Computed values

We ran DFT-r2SCAN on Pt3Cu2Ge (space group #65) (on the lattice of Ni3Cu2Ge) and found that its lowest optical phonon frequency at Γ (imaginary shown as negative) is 109.3 cm^-1.
We ran SevenNet-l3i5 (machine-learned potential) on PtSb2 (space group #225) (remark: without LO-TO splitting) and found that its maximum zone-center phonon frequency (no LO-TO splitting) is 44 cm^-1. In the lab, PtSb2 (Pa-3) shows a highest zone-centre phonon of 202 cm⁻¹ (single crystal, 295 K, far-infrared reflectivity).
We ran DFT-r2SCAN on NaScW2O8 (space group #82) and found that its lowest optical phonon frequency at Γ (imaginary shown as negative) is 87.90 cm^-1.
When L12 VPt3 (+3% uniaxial strain along [001]) is calculated with DFT (LDA), the lowest optical phonon frequency at Γ (imaginary shown as negative) is 95.56 cm^-1.
We ran AM05 on Mo5Pt (space group #65) (on the lattice of V5Pt) and found that its average DOS within approximately ±0.2 eV of the Fermi level is 0.950 states/eV per atom.
We ran DFT-r2SCAN on BaAu2GeTe4 (space group I222) and found that its atomic volume is 34.2 Å^3/atom.
We ran AM05 on MnAgZnIn (space group #99) (-2.25% uniaxial strain along [110]) and found that its atomic volume is 15.8 Å^3/atom.
We ran rVV10 on PdNiTe4 (space group #10) and found that its ΔEf is -0.23 eV atom⁻¹.